Simulation summary

When SiO2 (Cc) (-0.75% biaxial strain in the (001) plane) is calculated with DFT-PBEsol, the conduction-band effective mass is 0.55 mₑ. Experiment gives SiO2 (amorphous) an electron mass of 0.5 m_e (film, tunnelling effective mass, thermally grown thin oxide, Fowler-Nordheim tunnelling). We ran PET-MAD-S 1.6 (machine-learned potential) on Ir3Rh3Pt2Al8 (Fmm2) (Fmm2 order with 57% unlike pairs) (remark: doubtful: it relaxed to a cell whose proportions differ from the given one's by over 8%) and found that its V/N is 14 A^3/atom. We ran DFT-r2SCAN on Mg4Pd3Au (R-3m, No. 166) and found that its V/N is 16 A^3/atom. When Cd2GeSiAs4 (P1, No. 1) is calculated with BEEF-vdW (remark: doubtful: it includes the strain energy of another functional's geometry), the E_f is 0.0 eV per atom. We ran r2SCAN+rVV10 on C26H18N4Ni (Cmc21, No. 36) (under 1.5 GPa) and found that its a-axis lattice constant is 20.09 Å, its b is 12.52 Å, its unit-cell parameter c is 6.516 Å, its density ρ is 1.804 g/cm3, its ⟨d_NN⟩ is 1.169 Å and its minimum first-shell coordination distance d_min of C is 1.080 Å. As measured, C26H18N4Ni (Cmc21) has a = 20.428, b = 12.905, c = 6.973 Å (150 K, diffraction, on the paper's own axes). When In7Pb5 (Pmm2) (+0.75% biaxial strain in the (001) plane) is calculated with HISS, the V/N is 29 A^3/atom. When LuSeO3F (P-1, No. 2) (ε_biax = -1.5% in the (001) plane) is calculated with DFT-r2SCAN, the V/N is 15 A^3/atom. When B2 FeRh is calculated with DFT-HSE06, the density of electronic states g(E) within roughly 0.4 eV on either side of the Fermi level is 0.430 states/eV per atom, the near-E_F spin polarization is -64.93 % and the max. atomic spin moment m_s is 3.647 μB. Measurements on it find an ordered moment of 3.17 μB (CsCl type, for Fe, ferromagnetic state above 320 K, near-equiatomic). We ran DFT-PBEsol on CoPtPdNi5 (P4/mmm) (+0.5% uniaxial strain along [110]) and found that its magnetization M is 0.7 μB/atom. When Zr4TiTaN6 (Amm2, No. 38) is calculated with PET-MAD-S 1.6 (machine-learned potential), the wavenumber of the lowest-lying optical phonon at the Brillouin zone centre (negative if imaginary) is 134.3 cm^-1. When Nb2CrFe3 (P63/mmc, No. 194) (uniaxially strained by -1.2% along [0001]) is calculated with DFT-PBEsol, the a-axis lattice constant is 4.812 Å, the unit-cell parameter c is 7.530 Å, the density ρ is 8.916 g/cm3, the ⟨d_NN⟩ is 2.467 Å, the minimum first-shell coordination distance d_min of Cr is 2.363 Å and the distance from Cr to its farthest first-shell neighbor is 2.363 Å. We ran vdW-DF2 on V3PdCu (I4mm, No. 107) and found that its density of electronic states g(E) within roughly 0.2 eV on either side of the Fermi level is 0.907 states/eV per atom. We ran r2SCAN+rVV10 on MgMnPd6 (I4mm, No. 107) (remark: doubtful: it includes the strain energy of another functional's geometry) and found that its E_f is -0.4 eV per atom. We ran OFR2 on FeCo2Ni2Pt (Amm2, No. 38) (50% unlike-species pairs, Amm2 ordering) and found that its density of electronic states g(E) within roughly 0.4 eV on either side of the Fermi level is 0.943 states/eV per atom, its near-E_F spin polarization is -58.74 % and its max. atomic spin moment m_s is 2.886 μB. We ran DFT-PBEsol on Ni3AuCu2Sn2 (Amm2, No. 38) (uniaxially strained by +3% along [001]) and found that its density of electronic states g(E) within roughly 0.2 eV on either side of the Fermi level is 0.555 states/eV per atom, its strain energy per atom is 3.848 meV per atom and its uniaxial stress (+ tensile, − compressive) is 3.117 GPa. When Hf2Ti2Hg2AlGa (Pmm2, No. 25) is calculated with DFT-HSE06, the computed band gap is 0.0 eV.